Calculations on the (001) face of Sc2AlN3 in Immm (9.2 Å thick) with PBEsol yield a calculated band gap of 0.82 eV.

Calculations on GaAlO3 in R-3 with HSE06@PBE yield a calculated band gap of 5.48 eV. Experimentally, GaAlO3 (alloy, R-3c) has a band gap of 6.45 eV (film, XPS energy-loss onset).

Calculations on cesium tetrachloromercurate in P21 with r²SCAN yield a calculated band gap of 3.41 eV.

With r²SCAN, we obtain for the (100) face of tetragonal hafnium oxide (8.9 Å thick) a calculated band gap of 3.72 eV. As measured, bulk HfO2 (phase not stated) has a band gap of 5.5 eV (bulk).

With PBEsol, we obtain for the (11-20) face of ZrNbCN in R3m (9.6 Å thick) a calculated band gap of 0.00 eV.

With PBEsol, we obtain for the (100) face of double perovskite LiSr2ReO6 in I4/m (11.0 Å thick) a calculated band gap of 0.69 eV.

Calculations on the (110) face of TaRu2Al in P4/mmm (8.7 Å thick) with PBE yield a calculated band gap of 0.00 eV.

With LDA, we obtain for ordered In0.5Ga0.5Te in P-6m2 (remark: doubtful: the gap is so narrow that the bands may be crossed or inverted) a calculated band gap of 0.07 eV.